Calculated properties

tetragonal AuAl8 intermetallic in I4/mmm, #139, -1.5% biaxial strain in the (100) plane
functional: DFT-PBEsol
cell volume per atom: 15.9 A^3/atom

wakefieldite (YVO4)
functional: DFT-PBEsol
cell volume per atom: 13.1 A^3/atom
measured: volume = 13.28 Å³/atom (diffraction)

cubic lithium barium niobium oxide (LiBa4Nb3O12) in Im-3m, #229
functional: DFT-HSE06
cell volume per atom: 13.8 A^3/atom
measured: LiBa4Nb3O12 (P63mc): volume = 13.91 Å³/atom (diffraction)

orthorhombic lead cadmium selenide (Pb3CdSe4) in Amm2, #38
functional: DFT (LDA)
cell volume per atom: 25.6 A^3/atom

monoclinic VMo2 intermetallic in P2_1/m, #11
functional: DFT-r2SCAN
cell volume per atom: 14.9 A^3/atom

rhombohedral Be2 Cd3 Se4 Te1 in R3m, #160, +1% uniaxial strain along [0001]
functional: PET-OMat-S (machine-learned potential)
cell volume per atom: 25.9 A^3/atom

rhombohedral Ge1 Se1 Sn1 Te1 in R3m, #160, -2% biaxial strain in the (10-10) plane
functional: DFT-HSE06
cell volume per atom: 27.0 A^3/atom

CaSiS3 in Pm-3m
functional: MACE-MPA-0 (machine-learned potential)
cell volume per atom: 19.6 A^3/atom

SrCF in C2/m
functional: DFT-r2SCAN
cell volume per atom: 17.7 A^3/atom

rhombohedral Cd1 Pb4 Se2 Te3 in R3m, #160
functional: DFT-PBEsol
cell volume per atom: 30.0 A^3/atom

Cu3InSn3Bi in Pmm2, at 1.5 GPa
functional: DFT-r2SCAN
cell volume per atom: 22.2 A^3/atom

orthorhombic Mg4Sn3 intermetallic in Immm, #71, at 2 GPa
functional: PET-OMat-S (machine-learned potential)
cell volume per atom: 22.8 A^3/atom

Pt4Cu3AgPb8 in P-3m1
functional: DFT-r2SCAN
cell volume per atom: 22.3 A^3/atom

NbMo3CN3 in P3m1, +0.8% biaxial strain in the (0001) plane
functional: DFT-r2SCAN
cell volume per atom: 10.5 A^3/atom

Ti3Cr3CN5 in P3m1
functional: MACE-MPA-0 (machine-learned potential)
cell volume per atom: 9.2 A^3/atom

tetragonal TiRh intermetallic in P4/mmm, #123
functional: CHGNet 0.3.0 (machine-learned potential)
cell volume per atom: 15.1 A^3/atom
measured: volume = 14.60 Å³/atom (diffraction)

trigonal Cd7 S6 Se2 Zn1 in P3m1, #156
functional: DFT-r2SCAN
cell volume per atom: 25.5 A^3/atom

cubic perovskite NaNbO3, at 4 GPa
functional: DFT-HSE06
cell volume per atom: 11.9 A^3/atom
measured: NaNbO3 (Pm-3m) at ambient pressure: volume = 12.24 Å³/atom (diffraction)

Nb2Os3Sn2 in R3m
functional: PET-OMat-S (machine-learned potential)
cell volume per atom: 18.2 A^3/atom

MnFeCo2Ge2 in Pmc21
functional: DFT-PBEsol
cell volume per atom: 12.0 A^3/atom

rhombohedral C4 Hf1 O1 Zr7 in R3m, #160
functional: DFT-HSE06
cell volume per atom: 15.5 A^3/atom

rhombohedral rubidium praseodymium selenide (RbPrSe2) in R-3m, #166, +2.4% biaxial strain in the (10-10) plane
functional: DFT-PBEsol
cell volume per atom: 32.5 A^3/atom
measured: unstrained RbPrSe2 (R-3m): volume = 32.34 Å³/atom (153 K, diffraction)

Nb2WSi3C6 in P3m1
functional: LAK
cell volume per atom: 12.3 A^3/atom

CsLiTlBi in R3m
functional: DFT (LDA)
cell volume per atom: 34.4 A^3/atom

monoclinic Pd6Pt intermetallic in C2/m, #12
functional: DFT-HSE06
cell volume per atom: 14.9 A^3/atom

stannite Cu2ZnGeSe4 in I-42m, #121, +2% uniaxial strain along [110]
functional: GAM
cell volume per atom: 24.2 A^3/atom
measured: unstrained Cu2ZnGeSe4 (I-42m): volume = 21.73 Å³/atom (diffraction)

tetragonal WRu4 intermetallic in I4/m, #87
functional: DFT-r2SCAN
cell volume per atom: 14.0 A^3/atom

orthorhombic C5H10CdN4O4S2 in P2_12_12_1, #19, at 2 GPa
functional: r²SCAN+D4
cell volume per atom: 10.0 A^3/atom

La3Cu3Sb4 in I-43d, +0.75% biaxial strain in the (110) plane
functional: DFT-r2SCAN
cell volume per atom: 24.4 A^3/atom

cubic lanthanum palladium boride (LaPd3B) in Pm-3m, #221
functional: LDA+U
cell volume per atom: 16.0 A^3/atom
measured: volume = 15.13 Å³/atom (diffraction)

U3Si in I4/mcm
functional: PET-MAD-S 1.6 (machine-learned potential)
cell volume per atom: 18.7 A^3/atom
measured: volume = 19.77 Å³/atom (diffraction)

monoclinic hafnium titanium oxide (HfTi3O8) in Cm, #8, -2% biaxial strain in the (001) plane
functional: DFT-r2SCAN
cell volume per atom: 11.8 A^3/atom